NaZnHP2O7 (P-1): theory against experiment

Volume. Calculations give 11.36 Å³/atom with MACE-MPA-0 (machine-learned potential), 10.74 Å³/atom with DFT-r2SCAN, 11.31 Å³/atom with SevenNet-l3i5 (machine-learned potential) and 11.32 Å³/atom with DFT-PBE. Experiment gives 10.75 Å³/atom (diffraction).